compound & space group & system & functional & remark & result & experiment \\
\hline
Ga3AlAs4 & Amm2 & at 4 GPa & PET-OMat-S (machine-learned potential) & without LO-TO splitting & top optical phonon 374 cm-1 & - \\
CaB$_{2}$SnO$_{6}$ & R-3, No. 148 & at 16 GPa & PET-OMAD-S (machine-learned potential) & - & volume 9.9 Å³/atom & CaB2SnO6 (R-3) at ambient pressure: volume = 10.96 Å³/atom (diffraction) \\
Ni$_{3}$Pd & Fm-3m, No. 225 & - & DFT (PBEsol) & - & volume 11.6 Å³/atom & - \\
MnFe$_{7}$ & P2/m, No. 10 & +3% biaxial strain in the (001) plane & DFT (r2SCAN) & - & density of states within about 0.2 eV of the Fermi level 0.812 states/eV per atom; spin polarisation near the Fermi level -64.38 %; largest spin moment on one atom 3.297 μB & - \\
TlSe-type In$_{0.5}$Ga$_{0.5}$Se & I4/mcm, No. 140 & - & DFT (r2SCAN) & - & lattice constant a 8.118 Å; lattice constant c 6.331 Å; density 5.452 g/cm³; mean distance to the nearest neighbour 2.617 Å; shortest distance from Se to its first shell of neighbours 2.434 Å; longest distance from Se to its first shell of neighbours 2.434 Å & a = 8.051, c = 6.317 Å (X-ray diffraction) \\
NiCo$_{2}$Si$_{6}$ & Immm, No. 71 & - & PET-OMat-S (machine-learned potential) & - & energy of formation -0.44 eV/atom & - \\
NaSb$_{2}$NbO$_{6}$ & P4mm, No. 99 & - & r2SCAN+rVV10 & - & hole mass (harmonic mean over directions) 1.123 m_e & - \\
Al$_{3}$B$_{5}$N$_{8}$ & C2, No. 5 & +3% biaxial strain in the (100) plane & optB88-vdW & - & computed smallest direct gap 2.931 eV & - \\
WGeSi$_{2}$O$_{8}$ & C2/m, No. 12 & - & DFT (PBEsol) & - & volume 9.2 Å³/atom & - \\
zinc blende ZnS & F-43m & -1% biaxial strain in the (001) plane & DFT (PBEsol) & - & volume 19.2 Å³/atom & unstrained ZnS (F-43m): volume = 19.78 Å³/atom (diffraction) \\
LaRh$_{3}$B & Pm-3m, No. 221 & +2.25% uniaxial strain along [001], other dimensions held & DFT (PBE) & - & density of states within about 0.2 eV of the Fermi level 0.738 states/eV per atom & - \\
β-Li$_{3}$PO$_{4}$ & - & +1.6% uniaxial strain along [001] & DFT (PBEsol) & - & mean electron mass 0.61 m_e & - \\
α-NaAlO$_{2}$ & R-3m, No. 166 & - & DFT (LDA) & - & density 3.714 g/cm³; mean distance to the nearest neighbour 2.018 Å; lattice constant a 2.848 Å; lattice constant c 15.65 Å; mean distance from the Na site to its 6 nearest neighbours 2.302 Å & density = 3.61 g/cm³ (α-NaFeO2 type, high-pressure form, synthesised at 110 kbar and 900 C), a = 2.868, c = 15.88 Å (α-NaFeO2 type) \\
Na$_{3}$H$_{6}$NbO$_{7}$ & R3, No. 146 & - & DFT (PBE) & - & energy of formation -1.61 eV/atom & - \\
InGa3Se4 & Cm & - & PET-MAD-S 1.6+D3(BJ) (machine-learned potential) & - & volume 25.6 Å³/atom & - \\
Pd$_{2}$Ni$_{2}$GeSi$_{3}$ & Pm, No. 6 & - & TPSS & - & computed band gap 0.00 eV & - \\
MoSSe & - & isolated sheet, +3.6% uniaxial strain along a shortest lattice vector & hybrid DFT (HSE06) & - & computed smallest direct gap 1.854 eV & - \\
hexagonal Gd2O3 & P-3m1 & - & PW91 & - & largest spin moment on one atom 6.903 μB & - \\
LaScTiBiO6 & Pm & at 6 GPa & DFT (r2SCAN) & doubtful & density of states within about 0.2 eV of the Fermi level 0.038 states/eV per atom & - \\
Pb4S3Se & Cmmm & -3% biaxial strain in the (001) plane & DFT (PBE) & - & lattice constant a 8.317 Å; lattice constant b 11.76 Å; lattice constant c 4.387 Å; density 7.771 g/cm³; mean distance to the nearest neighbour 2.929 Å; shortest distance from Se to its first shell of neighbours 2.984 Å & - \\
InAlO3 & Imma & +2% biaxial strain in the (010) plane, other dimensions held & DFT (PBE) & - & mean distance to the nearest neighbour 1.989 Å; shortest distance from O to its first shell of neighbours 1.945 Å; longest distance from O to its first shell of neighbours 2.095 Å & - \\
Fe & Fm-3m & - & PET-OMat-S (machine-learned potential) & - & volume 10.3 Å³/atom & volume = 11.58 Å³/atom (diffraction) \\
ordered AlSe$_{0.75}$S$_{0.25}$ & P3m1, No. 156 & - & r2SCAN+D4 & - & volume 24.3 Å³/atom & - \\
IrPtSi$_{2}$ & P2$_{1}$/m, No. 11 & -2.4% biaxial strain in the (001) plane & DFT (PBE) & - & density of states within about 0.2 eV of the Fermi level 0.132 states/eV per atom; energy relative to the unstrained cell 20.41 meV/atom; mean in-plane stress, positive in tension -9.413 GPa & - \\